{"compound": "wurtzite BP", "system": "substitutional Ge impurity at the P site, site fraction 1/18", "method": "GGA-PBEsol", "computed widest band gap in the vicinity of the Fermi level [eV]": 0.718, "computed electronic gap between occupied and empty levels [eV]": 0.000, "expt.": "undoped BP (adamantine, F-43m): band gap = 2.0 eV (300 K)"}
{"compound": "ordered AlAs₀.₅P₀.₅", "space_group": "P4̄m2", "system": "neutral As vacancy, 32 atoms/cell", "method": "r²SCAN", "computed widest band gap in the vicinity of the Fermi level [eV]": 0.331, "computed electronic gap between occupied and empty levels [eV]": 0.199}
{"compound": "TlSbO2", "space_group": "P4mm", "system": "Zn substituting for Tl, under -2.25% of biaxial strain in the (001) plane (on the ordered crystal's own axes), 12.5% Zn", "method": "optB88-vdW", "computed widest band gap in the vicinity of the Fermi level [eV]": 1.093, "computed electronic gap between occupied and empty levels [eV]": 0.158}
{"compound": "Mo4S5Se3", "space_group": "P3m1", "system": "neutral S vacancy (site 4 of 5), 36-atom cell", "method": "GFN1-xTB (tight binding)", "remark": "doubtful: it relaxed to a cell whose proportions differ from the given one's by over 8%", "computed widest band gap in the vicinity of the Fermi level [eV]": 0.399, "computed electronic gap between occupied and empty levels [eV]": 0.399}
{"compound": "TiSnSe₄", "space_group": "P3m1", "system": "substitutional Cr impurity at the Sn site, site fraction 1/4", "method": "HSE", "remark": "doubtful: the moment doesn't fit the electron count, so bands are partly filled on this k-mesh", "computed widest band gap in the vicinity of the Fermi level [eV]": 0.228, "computed electronic gap between occupied and empty levels [eV]": 0.000, "net spin magnetisation per cell [μB]": 2.5, "largest local magnetic moment (spin contribution) [μB]": 3.111}
{"compound": "Al₂CS", "space_group": "R3m", "system": "substitutional P impurity at the C site, at a (0001) biaxial strain of -3.6% (ordered structure's axes), site fraction 1/7", "method": "PBEsol+D3", "computed widest band gap in the vicinity of the Fermi level [eV]": 0.428, "computed electronic gap between occupied and empty levels [eV]": 0.000}
{"compound": "GeSb2Se4", "system": "neutral Ge-on-Se antisite (site 4 of 4) in a sheet, 28-atom cell", "method": "LDA", "computed widest band gap in the vicinity of the Fermi level [eV]": 0.229, "computed electronic gap between occupied and empty levels [eV]": 0.000}
{"compound": "In₂Ge₂O₇", "space_group": "Fd3̄m", "system": "neutral O interstitial, 44 atoms/cell", "method": "HSE06@PBE", "computed widest band gap in the vicinity of the Fermi level [eV]": 3.385, "computed electronic gap between occupied and empty levels [eV]": 3.385, "expt.": "undoped In2Ge2O7 (C2/m): band gap = 4.43 eV"}
{"compound": "CrAl3O6", "space_group": "R3", "system": "neutral Al vacancy (site 3 of 3), 40-atom cell", "method": "GGA-PBE", "computed widest band gap in the vicinity of the Fermi level [eV]": 1.145, "computed electronic gap between occupied and empty levels [eV]": 0.000}
{"compound": "GaAl3N4", "space_group": "P3m1", "system": "neutral Al vacancy (site 1 of 3), under +3% of biaxial strain in the (0001) plane, 32-atom cell", "method": "GGA-PBEsol", "computed widest band gap in the vicinity of the Fermi level [eV]": 1.906, "computed electronic gap between occupied and empty levels [eV]": 0.000, "expt.": "Al0.75Ga0.25N (alloy, wurtzite, P63mc): band gap = 5.25 eV (film, 300 K, deep-UV photoluminescence)"}
{"compound": "InAlO₃", "space_group": "R32", "system": "neutral interstitial F atom, 40 atoms/cell", "method": "HSE06@PBE", "computed widest band gap in the vicinity of the Fermi level [eV]": 3.102, "computed electronic gap between occupied and empty levels [eV]": 3.102, "net spin magnetisation per cell [μB]": 1, "largest local magnetic moment (spin contribution) [μB]": 0.424}
{"compound": "Ga2Al2Se3S", "space_group": "P3m1", "system": "Bi substituting for Se (site 5 of 6), 1 in 18", "method": "LDA", "computed widest band gap in the vicinity of the Fermi level [eV]": 0.441, "computed electronic gap between occupied and empty levels [eV]": 0.000}
{"compound": "InGaO₃", "space_group": "Cm", "method": "HSE06@PBE", "computed widest band gap in the vicinity of the Fermi level [eV]": 2.990, "computed electronic gap between occupied and empty levels [eV]": 2.990, "expt.": "InGaO3 (β-Ga2O3 type, C2/m): band gap = 3.3 eV (approximate)"}
{"compound": "Ba₂SrZr₃O₉", "space_group": "P4/mmm", "method": "GGA-PBEsol", "computed widest band gap in the vicinity of the Fermi level [eV]": 3.102, "computed electronic gap between occupied and empty levels [eV]": 3.102}
{"compound": "ordered Sn₀.₅Ge₀.₅Si₂N₄", "space_group": "R3m", "system": "neutral N vacancy (next to 3 Si and 1 Sn), 28 atoms/cell", "method": "r²SCAN+rVV10", "computed widest band gap in the vicinity of the Fermi level [eV]": 0.796, "computed electronic gap between occupied and empty levels [eV]": 0.000}
{"compound": "BaSrTi2O6", "space_group": "R3m", "method": "PBE0", "computed widest band gap in the vicinity of the Fermi level [eV]": 4.329, "computed electronic gap between occupied and empty levels [eV]": 4.329, "expt.": "Ba0.5Sr0.5TiO3 (alloy, Pm-3m): optical gap = 3.05 eV (film, spin-coated at 5500 rpm on Si(100), annealed 850 C, reflectance Tauc plot)"}